Within PET-OMat-S (machine-learned potential), a freestanding sheet of NbS2 (remark: doubtful: it includes the strain energy of another functional's geometry) is found to have a formation energy of -1.0 eV per atom.
Within r²SCAN+D3(BJ), a sheet of Ga2TeSe (two layers, parallel, Te over Se) is found to have a lattice constant a of 3.914 Å, a mean distance to the nearest neighbour of 2.497 Å, a height between the outermost atoms of 13.80 Å and a spacing of the two layers' centres of 8.954 Å.
DyLuIr6B4 (space group P6/mmm) (1 + 1 superlattice) was studied in PET-OMat-S (machine-learned potential), where its elastic constant C44 equals 126.9 GPa, its Poisson's ratio (Hill average) equals 0.298, its longitudinal speed of sound in a polycrystal equals 5.082 km/s, its transverse speed of sound in a polycrystal equals 2.728 km/s and its elastic Debye temperature equals 381.3 K.
HfMgZn4 (space group Pmma) (2 + 2 superlattice) was studied in vdW-DF2, where its density of states within about 0.4 eV of the Fermi level equals 0.497 states/eV per atom.
Within rev-vdW-DF2, a sheet of GaSe (two layers, turned 180°, Se over Se) is found to have an electron affinity of 4.3 eV.
Ga4Sb3As (space group Cm) was studied in MACE-MPA-0+D3(BJ) (machine-learned potential), where its volume equals 27 Å³ per atom.
Within PBE+D3(BJ), a freestanding sheet of PtSSe (two layers, turned 180°, Se over Pt) (remark: doubtful) is found to have an electron affinity of 5.4 eV.
Within DFT (PBE), Ga2NP (space group P3m1) is found to have a formation energy of -0.2 eV per atom.
TaWGeSi3 (space group Cm) was studied in PET-MAD-S 1.6 (machine-learned potential), where its volume equals 14 Å³ per atom.
Within MACE-MPA-0 (machine-learned potential), HfCo2Ge (space group P4/mmm) is found to have a formation energy of -0.3 eV per atom.
Experimentally, GaP (F-43m) has a Knoop hardness of 9.5 GPa, a longitudinal speed of sound of 6.3 km/s, a transverse speed of sound of 3.75 km/s and a Debye temperature of 445 K (zincblende). GaP was studied in WC, where its Vickers hardness (empirical estimate) equals 8.103 GPa, its longitudinal speed of sound in a polycrystal equals 6.189 km/s, its transverse speed of sound in a polycrystal equals 3.629 km/s and its elastic Debye temperature equals 437.5 K.
FeRuCo2Ni2 (space group Pc) (2 + 2 superlattice) was studied in DFT (PBE), where its volume equals 12 Å³ per atom.
Ti2Mo2CN (space group Imm2) was studied in r2SCAN meta-GGA, where its volume equals 13 Å³ per atom.
As measured, CaCl2 (orthorhombic, Pnnm) has a density of 2.17 g/cm³ (calculated from measured cell, X-ray density). Within r2SCAN meta-GGA, CaCl2 (space group Fm-3m) is found to have a lattice constant a of 6.702 Å, a density of 2.449 g/cm³, a mean distance to the nearest neighbour of 2.902 Å and a mean distance from Cl to its 4 nearest neighbours of 2.902 Å.
ScAlB2N4 (space group P3m1) (1 + 1 superlattice) was studied in PET-MAD-S 1.6 (machine-learned potential), where its formation energy equals -0.9 eV per atom.
NiPdGe2 (space group P2_1/m) (1 + 1 superlattice) was studied in r2SCAN meta-GGA, where its density of states within about 0.4 eV of the Fermi level equals 0.317 states/eV per atom.
Within MACE-MPA-0 (machine-learned potential), HfZrV2Si2Ge2 (space group Pmm2) (2 + 2 superlattice) (remark: doubtful: it relaxed to a cell whose proportions differ from the given one's by over 8%) is found to have a formation energy of -0.3 eV per atom.
Sr2TaSnO6 (space group P4/mmm) was studied in r2SCAN meta-GGA, where its formation energy equals -2.8 eV per atom.
HfZrCr2C2N2 (space group P3m1) (1 + 1 superlattice) was studied in PW91 (remark: not the ground state; doubtful: it includes the strain energy of another functional's geometry), where its formation energy equals -0.4 eV per atom.
Within PET-OMat-S (machine-learned potential), Ta2NbC3 (space group P-62m) is found to have an elastic constant C44 of 66.79 GPa and a highest zone-centre vibration of the computed cell of 608.8 cm⁻¹.
BTaO4 (space group I4_1/amd) was studied in RPBE (remark: doubtful: it includes the strain energy of another functional's geometry), where its formation energy equals -2.5 eV per atom.
Within PBE+D3(BJ), a freestanding sheet of BiSbSe2Te is found to have a lattice constant a of 4.142 Å, a mean distance to the nearest neighbour of 2.899 Å and a height between the outermost atoms of 7.255 Å.
K2SnGeSb2 (space group P3m1) (1 + 1 superlattice) was studied in TPSS, where its formation energy equals -0.3 eV per atom.
Within DFT (PBEsol), RuPtNi2Si2Ge2 (space group Pm) (1 + 1 superlattice) is found to have a computed band gap of 0.0 eV.
GaInNAs (space group P3m1) was studied in DFT (PBEsol), where its formation energy equals 0.2 eV per atom.
When AlAs (F-43m) is measured, the volume is 22.67 Å³/atom (diffraction). Within PBE+D3(BJ), zinc-blende AlAs (space group F-43m) is found to have a volume of 23 Å³ per atom.
A freestanding sheet of WS2 (two layers, turned 180°, S over W) was studied in HSE06 hybrid DFT, where its electron affinity equals 3.7 eV.
Within WC, Al2PAs (space group R3m) is found to have a bulk modulus of 77 GPa.
Within DFT (PBEsol), ZrC (space group P6_3/mmc) is found to have a density of states within about 0.4 eV of the Fermi level of 0.167 states/eV per atom.
Within DFT (PBEsol), La2MnCoGe2 (space group P-4m2) (remark: doubtful: the average over energy may be far from the value at the Fermi level itself, and can even change the other way) is found to have a density of states within about 0.4 eV of the Fermi level of 0.896 states/eV per atom and a spin polarisation near the Fermi level of -24.86 %.
MgZnSi2S6 (space group P1) (2 + 2 superlattice) was studied in DFT (PBEsol) (remark: doubtful), where its hole mass (harmonic mean over directions) equals 1.582 m_e.
A freestanding sheet of InSe was studied in HSE06 hybrid DFT, where its computed smallest direct gap equals 2.486 eV.